Crystal, Space group, System, Theory, Volume [Å³ per atom], experimental value
TlCuMn2Se3, "Cmme, no. 67", -, r2SCAN meta-GGA, 23.4, -
trimanganese carbide, "Pnma, no. 62", -, DFT (PBE), 9.2, -
VFeC, "P4/nmm, no. 129", -, r2SCAN meta-GGA, 10.2, -
Cs2IBr, "R-3m, no. 166", -, HSE06 hybrid DFT, 55.0, -
CePt, "Pm-3m, no. 221", -, DFT (PBE), 22.8, CePt (Cmcm): volume = 23.78 Å³/atom (diffraction)
MnRhTe, "F-43m, no. 216", -, r2SCAN meta-GGA, 19.3, -
K2MgSiS4, "P21, no. 4", -, r²SCAN+rVV10, 24.9, -
Hf2Ta4B13, "Cmmm, no. 65", non-spin-polarized, r2SCAN meta-GGA, 9.3, -
Cd4Ni3Co2Se9, "C2, no. 5", -, r2SCAN meta-GGA, 23.9, -
NaCoSnO4, "P21/c, no. 14", -, r2SCAN meta-GGA, 10.4, -
K3SbO4, "I-42m, no. 121", -, DFT (PBE), 22.8, -
BaAsBr, "Pnma, no. 62", -, DFT (PBE), 31.8, -
Tl2Cu3O4, "I4/mmm, no. 139", -, r2SCAN meta-GGA, 17.1, -
MnReI2Cl4, "C2, no. 5", -, r²SCAN+U, 30.4, -
Ba2YOsO6, Fm-3m, -, r²SCAN+rVV10, 14.5, -
AgBI4, "P-42c, no. 112", -, r²SCAN+rVV10, 36.2, -
LuAsS, "Pnma, no. 62", -, DFT (PBE), 19.9, -
Li2CdSiO4, Pmn21, -, DFT (PBE), 11.4, Li2CdSiO4 (Pnma): volume = 11.11 Å³/atom (diffraction)
Na2Sr2W3O12, "P1, no. 1", -, HSE06 hybrid DFT, 16.2, -
Hf5ZnTe2, "I4/mcm, no. 140", -, r²SCAN+rVV10, 20.2, -
WF3, Pm-3m, -, PBE0, 17.2, -
YMoBO6, "P21, no. 4", -, r²SCAN+rVV10, 11.4, -
La2Te3, R-3c, -, r²SCAN+rVV10, 34.3, -
FeNbCl8, "Cmcm, no. 63", -, r²SCAN+U+rVV10, 26.7, -
Mn2TlSbTe, "I41md, no. 109", -, r2SCAN meta-GGA, 30.4, -
RbCaGaF6, F-43m, -, DFT (PBE), 16.6, -
ThFe8Ga4, I4/mmm, -, r2SCAN meta-GGA, 14.3, -
Eu2Pd5Cu, "P4/mmm, no. 123", -, r2SCAN meta-GGA, 17.6, -
Mg4FeO5, "Cm, no. 8", -, r²SCAN+U, 9.5, -
GdAg4In, P63mc, -, r2SCAN meta-GGA, 20.2, -
Fe2GeO5, C2/c, -, r²SCAN+U, 10.1, -
K2Lu2Pb2F, "I4/mmm, no. 139", -, r2SCAN meta-GGA, 31.2, -